| formula | space group | system | functional | result | measured |
|---|---|---|---|---|---|
| AlAsO5Si | C2/c, monoclinic | temperature: 300 | hybrid DFT (HSE06) | HSE06 BTE lattice thermal conductivity κ_L in the best-conducting direction at 300 K 7.14 W/(m K); average lattice thermal conductivity without isotope scattering at 300 K from the Boltzmann transport equation using HSE06 5.69 W/(m K); four-phonon scattering rate normalized to the total rate for heat-carrying phonons at 300 K (BTE at the HSE06 level) 20.3 %; HSE06 BTE mean free path Λ_50 at 50% thermal conductivity accumulation at 300 K 11.9 nm; HSE06 lattice thermal conductivity in the a direction at 300 K from the phonon BTE 6.33 W/(m K); κ_ph,b (300 K, HSE06 BTE) 7.14 W/(m K) | - |
| GaSbSe3 | R3m, rhombohedral | - | r²SCAN+rVV10 | formation energy -0.42 eV atom⁻¹ | - |
| Mo3O20Ti4Zn3 | P2/c, monoclinic | - | r²SCANh, of the electrons alone, at long wavelengths | index of refraction 2.343; n_max − n_min 0.203 | - |
| FN3Ti3 | P4/mmm, tetragonal | double counting: following, bands: r2scan, kelvin: 600, wavelength: 633 | r²SCAN+DMFT at 600 K with no U on the anions | calculated paramagnetic-state gap in the dynamical mean-field theory calculation of optical properties 0.0 eV; DMFT reflectance at 633 nm 51 %; optical absorption coefficient α at λ = 633 nm (DMFT) 35.8 per μm; optical spectral weight ratio SW_DMFT/SW_band (0.5 eV cutoff) 92 %; DMFT-calculated solar-weighted absorptance of the optically smooth metal 46 %; T_vis of a 10 nm film from DMFT 79 % | - |
| metaboric acid | Cc, monoclinic | - | r²SCAN, of the electrons alone, at long wavelengths | n_max − n_min 0.086; index of refraction 1.641 | HBO2 (phase not stated): refractive index 1.619 (at 589 nm) |
| LaN8Sr3Ti4 | Cmm2, orthorhombic | - | DFT (r2SCAN) | shear modulus of elasticity 50 GPa; modulus of elasticity in tension 133 GPa | - |
| AlLiN8Si3W2 | Pmma, orthorhombic | - | DFT (r2SCAN) | V/N 10.5 A^3/atom | - |
| Li2Sn(OH)6·2H2O | P21/c, monoclinic | - | the Bethe-Salpeter equation (on r²SCAN's bands) | BSE binding energy of the lowest singlet exciton 1.249 eV; E(S_1) − E(T_1) 273.3 meV; f_osc (first bright exciton, optimal polarization) 2.9 per nm³; total oscillator strength of the first bright excitonic transition 0.98 per nm³; energy difference ΔE between the first non-dark singlet state and the lowest singlet state 254 meV; energy offset ΔE of the lowest optically bright exciton from the lowest singlet state 254 meV | - |
| BeP | Pbca, orthorhombic | - | r²SCANh | calculated energy band gap 1.16 eV | - |
| NO3PSi | P1, triclinic | - | DFT (r2SCAN) | formation energy -2.10 eV atom⁻¹ | - |
| InO2Y | R3m, rhombohedral | - | DFT (r2SCAN) | net magnetic moment μ 0.00 μB per atom | - |
| Cu3AsS3 | R3c | - | r²SCAN+rVV10 | incompressibility 51 GPa | - |
| Cl2Cs2F2Ge | Pnma, orthorhombic | - | r²SCAN+rVV10 | mass per unit volume 3.79 g/cm3; energy relative to the most stable decomposition products 40 meV per atom; crystal binding energy relative to isolated atoms 3.75 eV atom⁻¹ | - |
| iron(IV) fluoride | R-3c, rhombohedral | - | r²SCAN+U | mass per unit volume 3.50 g/cm3; energy relative to the most stable decomposition products 31 meV per atom | - |
| Cs4Hf3O9 | P21/m, monoclinic | - | DFT (r2SCAN) | mass per unit volume 6.43 g/cm3; energy relative to the most stable decomposition products 96 meV per atom; crystal binding energy relative to isolated atoms 5.62 eV atom⁻¹ | - |
| Au4Sc | I4/m, tetragonal | - | DFT (r2SCAN) | shear modulus of elasticity 44 GPa; modulus of elasticity in tension 119 GPa | - |
| ordered Mg0.5Zn0.5SiP2 | P21, monoclinic | - | r²SCAN+rVV10 | formation energy -0.44 eV atom⁻¹ | - |
| HgSe2 | P3121, trigonal | - | DFT (r2SCAN) | shear modulus of elasticity 10 GPa; modulus of elasticity in tension 25 GPa | - |
| C19Os5Sc15 | Cm, monoclinic | - | r²SCAN+rVV10 | V/N 11.7 A^3/atom | - |
| CoNi3O4 | Pm-3m, cubic | - | r²SCAN+U | V/N 9.3 A^3/atom | - |
| C2Re3W | P3m1, trigonal | - | DFT (r2SCAN) | mass per unit volume 18.07 g/cm3; energy relative to the most stable decomposition products 61 meV per atom; crystal binding energy relative to isolated atoms 7.68 eV atom⁻¹; D(E_F) 0.33 per eV per atom | - |
| Pd3SnO8 | Pm | - | DFT (r2SCAN) | mass per unit volume 6.99 g/cm3; energy relative to the most stable decomposition products 18 meV per atom; crystal binding energy relative to isolated atoms 3.98 eV atom⁻¹ | - |
| Mo3N4V | P63mc, hexagonal | - | DFT (r2SCAN) | V/N 9.8 A^3/atom | - |
| In2IrZn | P42/mnm, tetragonal | temperature: 600, bands: hse06, carriers: holes, doping: 19 | r²SCAN's bands fitted to HSE06's (with spin-orbit coupling) | HSE06+SOC band gap of the bands used 0.44 eV | - |
| Cd2LaLi2Sb4Sc | P-3m1, trigonal | temperature: 300, bands: hse06, doping: 20 | Boltzmann transport at a constant relaxation time (r²SCAN's bands fitted to HSE06's, with spin-orbit coupling) | CRTA Seebeck coefficient α at an n-type carrier density of 10²⁰ cm⁻³ and 300 K -151 μV/K; transport effective mass of electrons for n = 10²⁰ cm⁻³ at 300 K 0.50 m0; Fermi surface complexity factor at 300 K for an electron concentration of 10²⁰ cm⁻³ 4.3; n-type PF_max (300 K, τ = 10 fs) 13.3 μW/(cm K²); peak thermoelectric power factor (PF) for electrons along the most favorable axis at 300 K with a constant relaxation time of 10 fs 19.6 μW/(cm K²); n-type power factor anisotropy at 300 K (best-axis peak over worst-axis value at the same doping) 13.4 | - |
| NaReO4 | Cmcm | - | r²SCANh | formation energy -1.93 eV atom⁻¹ | NaReO4 (I41/a): formation enthalpy -1057 kJ/mol (evaluated thermochemical data) |
| La4O | Pm-3m, cubic | - | r²SCAN+rVV10, with independent particles | thin-film extinction coefficient (k) at λ = 193 nm 1.27; film n at 193 nm 0.80 | - |
| Ir4Ge3As2Se3 | P1 | temperature: 300 | self-consistent phonons (a learned potential corrected by r²SCAN+rVV10, on DFT's structure as the potential relaxed it when warm) | SCPH lowest static phonon frequency of the superlattice at 300 K with an interatomic potential corrected to the r2SCAN level 57 cm^-1; static frequency of the softest cell-doubling mode at 300 K (SCPH, r2SCAN-corrected potential) 60 cm^-1; static SCPH frequency of the lowest zone-center optical mode at 300 K using an r2SCAN-corrected MLIP 95 cm^-1; lowest optical ω_static(Γ), if polar (SCPH, 300 K, r2SCAN-corrected MLP) 95 cm^-1; anharmonicity score σ^A at 300 K from SCPH using an r2SCAN+rVV10-corrected MLIP 0.14; SCPH atomic volume at 300 K using an r2SCAN-corrected potential 17.93 A^3/atom | - |
| Ba4Cu2O9Sc2 | Fmmm, orthorhombic | - | r²SCAN+U | Λ_50 (r2SCAN+U phonon BTE, 300 K) 16.9 nm; four-phonon scattering fraction for heat-carrying modes at 300 K from the Boltzmann transport equation with r2SCAN+U 9.2 % | - |
| BIrK3 | P4/nmm, tetragonal | - | DFT (r2SCAN) | formation energy -0.13 eV atom⁻¹ | - |
| Ga2N4SiZn | I-42m, tetragonal | - | DFT (r2SCAN) | net magnetic moment μ 0.00 μB per atom | - |
| B2Fe5Si | I4/mcm, tetragonal | - | DFT (r2SCAN) | maximum local moment m_max 2.57 Bohr magnetons; saturation magnetization 1.66 T; magnitude of the spin polarization at the Fermi level 38 %; min(E_non-FM) − E_FM 32 meV per magnetic atom | saturation moment per atom 1.169 μB (tetragonal Cr5B3-type, powder, 10 K, M(H) magnetisation) |